crystal  symmetry  system  functional  work function φ [eV]  expt.
Ta5B6(081) surface  Cmmm  -  DFT-r2SCAN  4.66  -
Nb5Ge3C(11-22) surface  P6_3/mcm  -  DFT-r2SCAN  4.25  -
Ta2MnFe3(11-20) surface  P6_3/mmc  -  DFT-r2SCAN  4.17  -
Zr6C3O2(131) surface  C2/m  -  DFT-r2SCAN  2.87  -
Pr2Er3Se6(131) surface  C2/m  -  r²SCAN+rVV10  2.85  -
Nb5Ge4(111) surface  Pnma  -  DFT-PBEsol  4.39  -
HoPt4(111) surface  Cmmm  -  DFT-r2SCAN  4.31  -
InMo4O6(110) surface  P4/mbm  -  DFT-r2SCAN  4.46  -
Pm4HgS2(0001) surface  P6_3/mmc  -  r²SCAN+rVV10  3.42  -
Th2Au3Al4Si2(111) surface  Cmmm  -  DFT-r2SCAN  3.87  -
V4MoMn  P4/mmm  (101) surface  DFT-r2SCAN  3.63  -
fcc nickel(100) surface  -  -  DFT-r2SCAN  4.96  work function = 5.22 eV ((100) face, photoelectric)
anti-CdI2-type silver subfluoride(10-10) surface  -  -  DFT-r2SCAN  5.02  -
KPb4S5(101) surface  C2/m  -  r²SCAN+rVV10  4.64  -
TiNi6Ga(112) surface  P4/mmm  NM calculation  DFT-PBEsol  4.95  -
TiHg(101) surface  P4/mmm  -  DFT-r2SCAN  4.42  -
FeCo2B  Pnma  (101) surface  DFT-r2SCAN  4.33  -
Nb3Ga2(201) surface  P4/mbm  -  DFT-r2SCAN  4.47  -
La3Sb2O(101) surface  Pnma  -  r²SCAN+rVV10  3.33  -
Dy2Hg3(001) surface  I4/mmm  -  DFT-r2SCAN  4.35  -
V2Mn3Al(10-13) surface  P-3m1  -  DFT-r2SCAN  4.38  -
Nb4NiGe  P4/mcc  (111) surface, no spin  DFT-r2SCAN  3.95  -
Ti3Bi(110) surface  Cmcm  -  DFT-r2SCAN  4.00  -
Hf4NiIr(310) surface  I422  -  DFT-r2SCAN  3.86  -